DFT results

Calculations on an isolated sheet of monoclinic CrPSe₄ (C2/m, no. 12) (number of layers: 1) with DFT-HSE06 yield a theoretical band gap of 1.16 eV.
Calculations on orthorhombic Ba₂ZnS₃ (Pnma, no. 62) with PBE0@PBE yield a theoretical band gap of 3.80 eV. When it is measured, the band gap is 3.18 eV (powder, optical absorption spectrum).
Calculations on Sc2InN3 (Pmmm) with MACE-MPA-0 (machine-learned potential) yield a formation energy of -1.19 eV per atom.
Calculations on the (10-10) hexagonal InAlO₃ surface (P6₃/mmc, no. 194) (8.5-Å-thick slab) with MACE-MPA-0 (machine-learned potential) yield a surface energy of 0.88 J/m².
With DFT-r2SCAN, we obtain for CsYCdN2 (P-4m2) a bulk modulus of 43 GPa.
With DFT-PBE, we obtain for the (010) orthorhombic HfSnO₄ surface (Cmmm, no. 65) (10.4-Å-thick slab) a theoretical band gap of 1.24 eV.
Calculations on monoclinic ZrSiO₄ (P2, no. 3) with DFT-r2SCAN yield a density of 3.013 g/cm³, a mean distance to the nearest neighbour of 1.709 Å, a lattice constant a of 5.594 Å, a lattice constant b of 5.792 Å, a lattice constant c of 9.480 Å and a β of the conventional cell of 99.39 °. In the lab, ZrSiO4 (zircon, I41/amd) shows a density of 4.7 g/cm³ (mineral).
With MS2, we obtain for a neutral Li interstitial in wurtzite GaP (P63mc) (36-atom cell) a theoretical widest gap near the Fermi level of 1.725 eV and a theoretical gap between filled and empty levels of 0.000 eV. Experiment gives GaP (wurtzite, P63mc) a band gap of 2.13 eV (nanostructure, 4 K).
Calculations on the (010) surface of SbPO4 (P21/m) (18.2 Å film) with PBE+D3 yield an electron affinity of 3.19 eV.
Calculations on the (11-20) hexagonal CoVP₂ surface (P6₃/mmc, no. 194) (6.6-Å-thick slab) with DFT-PBE (remark: doubtful) yield a density of states within about 0.2 eV of the Fermi level of 0.634 states/eV per atom.
With DFT-PBE, we obtain for the (11-20) surface of Ti2Sn (P63/mmc) (7.0 Å film) a density of states within about 0.2 eV of the Fermi level of 1.285 states/eV per atom.
Calculations on an isolated sheet of In₄Te₂SeS with DFT-HSE06 yield an electron affinity of 4.15 eV.
Calculations on a neutral Mo vacancy in WMoGe2Si2 (C2/m) (36-atom cell) with DFT-PBEsol yield a mean outward shift of the defect site's first shell of neighbours of -0.043 Å and a largest shift of a host atom of 0.064 Å.
With HSE06@PBE, we obtain for the (001) β-SnF₂ surface (12.4-Å-thick slab) (remark: doubtful: the cells may differ in a second way, such as a distortion that only some of them made, so their differences needn't come from the stated change) an ionization energy of 6.32 eV.
Calculations on a neutral As vacancy (VAs) in rhombohedral Al₄PAsSb₂ (R3m, no. 160) (32 atoms per supercell) with PBE+D3 (remark: doubtful) yield a net spin moment of the cell of 0.001 μB and a largest spin moment on one atom of 0.000 μB.
With DFT-PBEsol, we obtain for a neutral Be vacancy (VBe) in cubic Be₄NiSi (F-43m, no. 216) (24 atoms per supercell) a mean outward shift of the defect site's first shell of neighbours of -0.058 Å and a largest shift of a host atom of 0.071 Å.